ordered Sc₀.₅In₀.₅N [P2/m] | DFT (PBEsol) | static k value 45
wurtzite-stannite Ag₂ZnSiS₄ | PET-OMat-S (machine-learned potential) | VRH shear modulus G 20.63 GPa | VRH Young's modulus 55.47 GPa | Voigt-Reuss-Hill Poisson ratio ν_VRH 0.344 | longitudinal sound velocity vl (polycrystalline) 4.514 km s⁻¹ | transverse elastic wave velocity in the polycrystal 2.200 km s⁻¹ | Debye temperature from elastic wave velocities 265.5 K
indium disilicate [C2/m], ε_[001] = +2%, uniaxial | PET-MAD-S 1.6 (machine-learned potential) (remark: without LO-TO splitting) | highest Γ-point phonon frequency 1114 1/cm [observed: unstrained In2Si2O7 (C2/m): highest zone-centre phonon = 1175 cm⁻¹ (infrared spectroscopy)]
Ba₂TiTaO₆ [Fm3̄m] | DFT (r2SCAN) (remark: without LO-TO splitting) | highest Γ-point phonon frequency 733 1/cm